Computed values

Calculations on CuGeP₂ [I4̄2d] with LDA yield a volume of 18.0 Å^3/atom.

In experiments on unstrained NiWO4 (P2/c), the volume is 10.65 Å³/atom (diffraction). Calculations on wolframite-type nickel tungsten oxide (biaxial ε∥ = -2%, (001) plane) with r2SCAN+rVV10 (remark: not the ground state) yield a volume of 10.2 Å^3/atom.